MACE-MPA-0 (machine-learned potential) run on As4PdSr3 (space group Immm, #71) (remark: without LO-TO splitting) finished: highest zone-center phonon = 207 cm-1
r2SCAN run on GeSbZn (space group P-3m1, #164) finished: volume = 26.8 Å³/atom
r2SCAN run on CdSeTe2Zn2 (space group P3m1, #156) finished: hole mass (harmonic mean over directions) = 0.247 m_e
MS-PBEl run on Heusler Cu2InSc (space group Fm-3m, #225), -1% biaxial strain in the (001) plane finished: density of states within about 0.2 eV of the Fermi level = 0.355 states/eV per atom, mean Fermi velocity = 6.244 10⁵ m/s, energy relative to the unstrained cell = 2.082 meV/atom, mean in-plane stress, positive in tension = -1.379 GPa
PBEsol run on NPV2 (space group P6_3/mmc, #194) finished: volume = 10.7 Å³/atom
r2SCAN run on AuGaGdZn2 (space group I-4m2, #119) finished: bulk modulus = 94 GPa
HSE06 run on Pb3SeTe2 (space group Immm), +2% biaxial strain in the (001) plane, other dimensions held finished: mean distance to the nearest neighbour = 3.199 Å, shortest distance from Se to its first shell of neighbours = 3.134 Å, longest distance from Se to its first shell of neighbours = 3.274 Å
PBEsol run on HgMgSe2 (space group Pmc2_1, #26), +3.6% biaxial strain in the (001) plane finished: theoretical smallest direct gap = 0.489 eV
BLYP run on BaCuInZn (space group R3m, #160) finished: formation energy = -0.27 eV/atom
optB88-vdW run on CPb8Si7 (space group R3m, #160), on the lattice of Sn8Si7C finished: density of states within about 0.4 eV of the Fermi level = 0.175 states/eV per atom
PBEsol run on MgHfPd2 (space group Fm-3m) (remark: without LO-TO splitting) finished: highest zone-center phonon = 269 cm-1
HSE06 run on AcAgOSe (space group P4/nmm, #129) (remark: without LO-TO splitting) finished: highest zone-center phonon = 428 cm-1
r2SCAN+rVV10 run on S5SeW2Zr (space group Cm, #8), +0.75% biaxial strain in the (001) plane finished: energy relative to the unstrained cell = 0.857 meV/atom, mean in-plane stress, positive in tension = 0.894 GPa
GW (G0W0 from HSE06) run on CdHg2S4Zn (space group Cm, #8), -0.5% uniaxial strain along [100] finished: theoretical smallest direct gap = 1.512 eV
r2SCAN run on H6RuSr2 (space group Fm-3m, #225), +3% biaxial strain in the (001) plane, other dimensions held finished: mean distance to the nearest neighbour = 1.946 Å, shortest distance from Ru to its first shell of neighbours = 1.720 Å, longest distance from Ru to its first shell of neighbours = 1.722 Å
HSE06 run on BaSSe3Sr5Te2 (space group Cm, #8), -0.8% uniaxial strain along [100] finished: longest distance from Ba to its first shell of neighbours = 3.337 Å, mean transverse strain = 0.143 %
PBEsol run on Cs4Cu4Te3Se (space group Cm), -3% uniaxial strain along [100] finished: lowest optical phonon at the zone centre (negative if imaginary) = 14.92 cm⁻¹, mean electronic relative permittivity = 4.869, long-wavelength refractive index (mean over directions) = 2.207
HSE06+BSE run on BrCLaN2 (space group P2_1/m, #11) (remark: doubtful) finished: binding energy of the lowest direct exciton = 0.761 eV, energy of the lowest bright exciton = 4.009 eV, refractive index at 589 nm with excitons = 2.250
MACE-MPA-0 (machine-learned potential) run on Ge3Si4Sn (space group Cm, #8) finished: volume = 23.9 Å³/atom
MACE-MPA-0 (machine-learned potential) run on HgPd10Zn (space group C2/m, #12) finished: shear modulus (Hill average) = 41.62 GPa, Young's modulus (Hill average) = 113.8 GPa, highest zone-centre vibration of the computed cell = 198.2 cm⁻¹, energy of mixing from Pd5Zn and Pd5Hg in the C2/m structure = 0.911 meV/atom, Poisson's ratio (Hill average) = 0.367, longitudinal speed of sound in a polycrystal = 4.122 km/s
HSE06 run on Br2H4MgO2 (space group C2/m, #12) finished: theoretical smallest direct gap = 5.952 eV
PBEsol run on Au2CsK3P2 (space group Pm, #6) finished: bulk modulus = 23 GPa
r2SCAN run on As3Mg2P (space group Cmc2_1, #36) (remark: doubtful) finished: static dielectric constant = 12.2
PBEsol run on Al3P2As (space group Imm2) finished: formation energy = -0.53 eV/atom
PBEsol run on Al2GaIn2P5 (space group I-4m2, #119) (remark: without LO-TO splitting) finished: highest zone-center phonon = 434 cm-1
PET-MAD-S 1.6 (machine-learned potential) run on fcc Pd, +0.75% biaxial strain in the (111) plane finished: volume = 15.0 Å³/atom [measured: unstrained Pd (Fm-3m): volume = 14.75 Å³/atom (diffraction)]
QSGW run on Be4CsP3 (space group P4/mmm, #123), +2% uniaxial strain along [100] finished: theoretical smallest direct gap = 1.695 eV
M06-SX run on CsSe4TlY2 (space group P-6m2, #187), -0.5% uniaxial strain along [0001] finished: theoretical band gap = 2.46 eV
r2SCAN+rVV10+SOC run on LaLuO6Y2 (space group Pm, #6), +1% uniaxial strain along [100] finished: volume = 14.0 Å³/atom
LDA run on At3Ga2 (space group I4_1/amd, #141), +1.5% biaxial strain in the (110) plane, other dimensions held finished: lowest optical phonon at the zone centre (negative if imaginary) = -32.91 cm⁻¹
PBEsol run on BaClPSr (space group R3m, #160) finished: bulk modulus = 32 GPa
PET-OMat-S (machine-learned potential) run on La2MgSc (space group Pmm2, #25) (remark: without LO-TO splitting) finished: highest zone-center phonon = 189 cm-1